Computed values

Calculations on monoclinic CsAlTe2 [C2/c, #15] with HSE yield a calculated min. direct gap of 3.09 eV.

In experiments on Cu2MgSiSe4 (Pmn21), the volume is 21.98 Å³/atom (293 K, diffraction). Calculations on wurtz-stannite Cu2MgSiSe4 with HSE yield a cell volume per atom of 22.3 Å3/atom.

With HSE, we obtain for orthorhombic BaZn2Sb2 [Pnma, #62] a calculated min. direct gap of 0.22 eV and a calculated fundamental gap including spin–orbit effects of 0.00 eV.

Calculations on cubic Ti3TlC [Pm-3m, #221] with r²SCAN yield a net magnetization of 0.00 μ_B/atom.